Calculated properties

Calculations on In2GaAl3As6 in P-4m2 with HSE yield a computed bandgap of 1.6 eV.
Calculations on post-perovskite MgGeO3 in Cmcm (+0.75% uniaxial strain along [010]) with PET-OMat-S (machine-learned potential) yield an elastic strain energy of 0.474 meV atom⁻¹ and a uniaxial stress (tension positive) of 2.162 GPa.
Calculations on CdHg2S3 in Imm2 (on the lattice of MgHg2S3) with DFT-LDA yield a computed bandgap of 0.0 eV.
With r²SCAN, we obtain for MgZn4S4Se in R3m a hole eff. mass (directional harmonic avg.) of 0.458 m_e.
With DFT-LDA, we obtain for Mn3FeAl4 in P4/mmm (biaxially strained by +3% in the (110) plane, cell otherwise fixed) a DOS within ~0.2 eV of EF of 0.865 states/eV per atom, an electron spin polarization in an energy window around EF of -32.59 % and a highest spin magnetic moment among all atomic sites of 2.018 μB.
With OFR2, we obtain for TiNbVBi in I4/mmm a mean atomic volume of 18 Å³/atom.
Calculations on BaZnCd3 in I4mm with vdW-DF2 yield a mean atomic volume of 28 Å³/atom.
Calculations on HfNbF6 in Fm-3m with SevenNet-l3i5 (machine-learned potential) (remark: without LO-TO splitting) yield a top zone-centre optical mode of 561 1/cm.
Calculations on Cd4PbS5 in I4/mmm with GGA-PBEsol yield a formation energy from the elements of -0.5 eV/atom.
With WC, we obtain for GaAl3N4 in R-3m (-1% isotropic strain within the (0001) plane) a computed bandgap of 3.1 eV. In experiments on GaAl3N4 (alloy, P63mc), the band gap is 5.2 eV (film, doped, 295 K, photoluminescence).
With r²SCAN, we obtain for TaNbCo4Al6 in I4/mmm a formation energy from the elements of -0.5 eV/atom.
Calculations on B3P2Sb in Imm2 (uniaxially strained by +1.2% along [100]) with HSE yield a computed Eg^dir of 1.501 eV.
Calculations on PdGeS2Se in C2/m with optB88-vdW yield a mean atomic volume of 23 Å³/atom.
Calculations on MgAu2SiSe4 in Pmn2_1 with GGA-PBEsol yield a K0 of 34 GPa.
With DD-r2SCANH, we obtain for SrMg2H6 in P4/mmm (pressure: 4 GPa) a computed bandgap of 5.0 eV.
With BEEF-vdW, we obtain for CaLiYIn in F-43m (on the lattice of CaLiScIn) a lowest ω_opt(Γ) (< 0 if imaginary) of 106.4 1/cm.
With AM05, we obtain for Ti2Ag3 in C2/m a total magnetic moment per atom of 0.4 μB per atom.
Calculations on KNaO6At2 in R3 with optB88-vdW yield a computed bandgap of 2.0 eV.
With MACE-MPA-0 (machine-learned potential), we obtain for MgHf2Zn in P4mm a formation energy from the elements of -0.1 eV/atom.
With r²SCAN, we obtain for Pd4SnBi in F-43m a mean atomic volume of 18 Å³/atom.
Calculations on MoIrGe in Imma with r2SCAN+SOC yield a DOS within ~0.2 eV of EF of 0.533 states/eV per atom.
Calculations on Ga5PAs4 in I-4m2 with TM yield a computed Eg^dir of 1.117 eV. Experiment gives Ga5PAs4 (alloy, F-43m) a band gap of 1.62 eV (300 K).
With r²SCAN, we obtain for AgSc2AsSe2 in I-4m2 (uniaxially strained by +2% along [100]) a length of lattice vector c of 17.57 angstrom, a volumetric mass density of 4.286 g/cm^3, an average distance from each atom to its closest neighbor of 2.601 angstrom, a shortest As nearest-neighbour distance of 2.637 angstrom, a longest center-to-vertex distance in the As coordination polyhedron of 2.643 angstrom and an average strain perpendicular to the loading direction of -0.915 %.
Calculations on TaNbGe2Si2 in C2/m with HSE yield a mean atomic volume of 15 Å³/atom.